We ran DFT (PBEsol) on AlInO3 (Pm-3m, cubic) and found that its density is 6.332 g/cm³, its mean distance to the nearest neighbour is 1.992 Å, its lattice constant a is 3.678 Å and its mean distance from the In site to its 12 nearest neighbours is 2.601 Å.
Measurements on TlAsF6 (R-3) find a = 7.55 Å (powder XRD). When TlAsF6 (R-3, rhombohedral) is calculated with DFT (r2SCAN), the density is 5.386 g/cm³, the mean distance to the nearest neighbour is 1.896 Å, the lattice constant a is 7.471 Å, the lattice constant c is 7.526 Å and the mean distance from the Tl site to its 12 nearest neighbours is 3.032 Å.
We ran r2SCAN+D3(BJ) on InB5N5P (P3m1, trigonal) and found that its density is 3.578 g/cm³, its mean distance to the nearest neighbour is 1.699 Å, its lattice constant a is 2.606 Å, its lattice constant c is 21.30 Å and its mean distance from the In site to its 3 nearest neighbours is 2.300 Å.
When Sc2AgS4 (I4/mmm, tetragonal) is calculated with DFT (PBE), the density is 3.525 g/cm³, the mean distance to the nearest neighbour is 2.337 Å, the lattice constant a is 4.783 Å, the lattice constant c is 13.42 Å and the mean distance from the Sc site to its first shell of neighbours is 2.296 Å.
When MnSe (P63/mmc) is measured, a = 3.87, c = 6.3 Å (NiAs type, powder, 4.2 K, neutron diffraction). When MnSe (Fm-3m) is measured, the density is 5.59 g/cm³. When MnSe (P6_3/mmc, hexagonal) is calculated with DFT (PBEsol), the density is 6.293 g/cm³, the mean distance to the nearest neighbour is 2.605 Å, the lattice constant a is 3.677 Å and the mean distance from the Se site to its 6 nearest neighbours is 2.605 Å.
We ran DFT (PBE) on In4BAl3N8 (Cm, monoclinic) and found that its density is 5.441 g/cm³, its mean distance to the nearest neighbour is 1.892 Å, its lattice constant a is 22.14 Å, its lattice constant b is 3.312 Å, its lattice constant c is 5.700 Å and its β of the conventional cell is 104.5 °.
When HfSi3O8 (P2/m, monoclinic) is calculated with DFT (PBE), the density is 5.890 g/cm³, the mean distance to the nearest neighbour is 1.833 Å, the lattice constant a is 4.375 Å, the lattice constant b is 2.831 Å, the lattice constant c is 8.894 Å and the β of the conventional cell is 90.21 °.
When Zn2MgS3 (P3m1, trigonal) is calculated with DFT (PBE), the density is 3.289 g/cm³, the mean distance to the nearest neighbour is 2.379 Å, the lattice constant a is 3.905 Å, the lattice constant c is 19.20 Å and the mean distance from the S site to its 4 nearest neighbours is 2.395 Å.
We ran DFT (PBEsol) on Sn3SSe2 (Immm) and found that its density is 5.939 g/cm³, its mean distance to the nearest neighbour is 2.914 Å, its lattice constant a is 4.159 Å, its lattice constant b is 5.890 Å, its lattice constant c is 12.47 Å and its mean distance from the Sn site to its 6 nearest neighbours is 2.942 Å.
When PtH (Fm-3m, cubic) is calculated with DFT (PBEsol), the density is 18.28 g/cm³, the mean distance to the nearest neighbour is 2.073 Å, the lattice constant a is 4.146 Å and the mean distance from the Pt site to its 6 nearest neighbours is 2.073 Å.
When Ga2InB3N6 (P3m1) is calculated with DFT (PBE), the density is 5.462 g/cm³, the mean distance to the nearest neighbour is 1.705 Å, the lattice constant a is 2.955 Å, the lattice constant c is 14.90 Å and the mean distance from the In site to its 3 nearest neighbours is 2.041 Å.
We ran DFT (r2SCAN) on Mo2Ti3N5 (I4/mmm) and found that its density is 6.890 g/cm³, its mean distance to the nearest neighbour is 2.125 Å, its lattice constant a is 3.015 Å, its lattice constant c is 21.50 Å and its mean distance from the Mo site to its 6 nearest neighbours is 2.153 Å.
We ran DFT (PBE) on GeSn2 (I-4m2, tetragonal) and found that its density is 5.321 g/cm³, its mean distance to the nearest neighbour is 2.737 Å, its lattice constant a is 4.499 Å, its lattice constant c is 19.12 Å and its mean distance from the Sn site to its 4 nearest neighbours is 2.778 Å.
When Hf3NbO8 (I-42m) is calculated with DFT (PBE), the density is 9.369 g/cm³, the mean distance to the nearest neighbour is 2.038 Å, the lattice constant a is 5.075 Å, the lattice constant c is 10.41 Å and the mean distance from the Nb site to its 4 nearest neighbours is 1.989 Å.
We ran DFT (PBEsol) on CuYRb2Cl6 (Fm-3m, cubic) and found that its density is 3.388 g/cm³, its mean distance to the nearest neighbour is 2.716 Å, its lattice constant a is 10.17 Å and its mean distance from the Y site to its 6 nearest neighbours is 2.603 Å.
When GaBSb2 (P-6m2, hexagonal) is calculated with rev-vdW-DF2, the density is 5.992 g/cm³, the mean distance to the nearest neighbour is 2.581 Å, the lattice constant a is 4.495 Å, the lattice constant c is 5.133 Å and the mean distance from the Sb site to its 3 nearest neighbours is 2.585 Å.
When ordered Ta0.5Nb0.5SSe (P-6m2, hexagonal) is calculated with PBE+D3(BJ), the density is 6.854 g/cm³, the mean distance to the nearest neighbour is 2.532 Å, the lattice constant a is 3.363 Å, the lattice constant c is 12.27 Å and the mean distance from the Nb site to its 6 nearest neighbours is 2.479 Å.
When CuAg2Ni3 (P3m1, trigonal) is calculated with DFT (PBE), the density is 9.316 g/cm³, the mean distance to the nearest neighbour is 2.572 Å, the lattice constant a is 2.690 Å, the lattice constant c is 25.90 Å and the mean distance from the Ni site to its 12 nearest neighbours is 2.634 Å.
We ran DFT-LDA on Al8CuAg6Pt (Pmmm, orthorhombic) and found that its density is 7.675 g/cm³, its mean distance to the nearest neighbour is 2.724 Å, its lattice constant a is 2.851 Å, its lattice constant b is 5.630 Å, its lattice constant c is 15.12 Å and its mean distance from the Ag site to its 8 nearest neighbours is 2.806 Å.
When ordered BaZr0.5Ti0.5O3 (Fm-3m, cubic) is calculated with DFT (PBEsol), the density is 6.246 g/cm³, the mean distance to the nearest neighbour is 2.174 Å, the lattice constant a is 8.154 Å and the mean distance from the Ba site to its 3 nearest neighbours is 2.883 Å.
When Ge3Hf3N8 (P-6) is calculated with DFT (r2SCAN), the density is 7.042 g/cm³, the mean distance to the nearest neighbour is 1.902 Å, the lattice constant a is 8.511 Å, the lattice constant c is 3.253 Å and the mean distance from the Hf site to its 4 nearest neighbours is 2.021 Å.
We ran DFT-LDA on CuEuSrO4 (I4mm, tetragonal) and found that its density is 7.297 g/cm³, its mean distance to the nearest neighbour is 2.032 Å, its lattice constant a is 3.740 Å, its lattice constant c is 11.95 Å and its mean distance from the Eu site to its 9 nearest neighbours is 2.520 Å.
Measurements on NiB (CrB type, Cmcm) find a density of 7.13 g/cm³. When NiB (P6_3/mmc, hexagonal) is calculated with DFT (PBEsol), the density is 6.924 g/cm³, the mean distance to the nearest neighbour is 1.919 Å, the lattice constant a is 3.341 Å, the lattice constant c is 3.449 Å and the mean distance from the Ni site to its 6 nearest neighbours is 2.113 Å.
When Nb2WCN2 (C2, monoclinic) is calculated with DFT (PBEsol), the density is 10.74 g/cm³, the mean distance to the nearest neighbour is 2.200 Å, the lattice constant a is 6.409 Å, the lattice constant b is 5.067 Å, the lattice constant c is 4.080 Å and the β of the conventional cell is 107.0 °.
When VMo2Ti2N5 (I4mm, tetragonal) is calculated with DFT (PBEsol), the density is 7.213 g/cm³, the mean distance to the nearest neighbour is 2.077 Å, the lattice constant a is 2.972 Å, the lattice constant c is 21.30 Å and the mean distance from the Mo site to its 6 nearest neighbours is 2.130 Å.
In the lab, FeNaCs2F6 (Fm-3m) shows a = 8.739 Å (cubic elpasolite, high-pressure form). We ran DFT (PBEsol) on FeNaCs2F6 (Fm-3m, cubic) and found that its density is 4.656 g/cm³, its mean distance to the nearest neighbour is 2.226 Å, its lattice constant a is 8.682 Å and its mean distance from the Fe site to its 6 nearest neighbours is 1.961 Å.
We ran rev-vdW-DF2 on Mo3ZrSe5Te3 (P3m1, trigonal) and found that its density is 6.972 g/cm³, its mean distance to the nearest neighbour is 2.654 Å, its lattice constant a is 3.510 Å, its lattice constant c is 25.83 Å and its mean distance from the Mo site to its 6 nearest neighbours is 2.664 Å.
We ran DFT (PBEsol) on TaZr2C3 (I4/mmm) and found that its density is 9.153 g/cm³, its mean distance to the nearest neighbour is 2.251 Å, its lattice constant a is 3.247 Å, its lattice constant c is 13.75 Å and its mean distance from the C site to its 6 nearest neighbours is 2.295 Å.
We ran DFT (r2SCAN) on NbAlSr2O6 (P4/mmm, tetragonal) and found that its density is 5.392 g/cm³, its mean distance to the nearest neighbour is 2.084 Å, its lattice constant a is 3.932 Å, its lattice constant c is 7.792 Å and its mean distance from the Al site to its 6 nearest neighbours is 1.958 Å.
When IrCoGe (P63/mmc) is calculated with DFT (PBEsol), the density is 14.21 g/cm³, the mean distance to the nearest neighbour is 2.448 Å, the lattice constant a is 4.035 Å, the lattice constant c is 5.367 Å and the mean distance from the Co site to its 3 nearest neighbours is 2.330 Å.
When Sn2NS (P4/mmm, tetragonal) is calculated with DFT (PBE), the density is 5.981 g/cm³, the mean distance to the nearest neighbour is 2.698 Å, the lattice constant a is 3.816 Å, the lattice constant c is 5.404 Å and the mean distance from the Sn site to its 6 nearest neighbours is 2.700 Å.
We ran DFT-LDA on Co3IrSi8 (Cmmm, orthorhombic) and found that its density is 6.379 g/cm³, its mean distance to the nearest neighbour is 2.289 Å, its lattice constant a is 7.554 Å, its lattice constant b is 10.84 Å, its lattice constant c is 3.774 Å and its mean distance from the Ir site to its 8 nearest neighbours is 2.419 Å.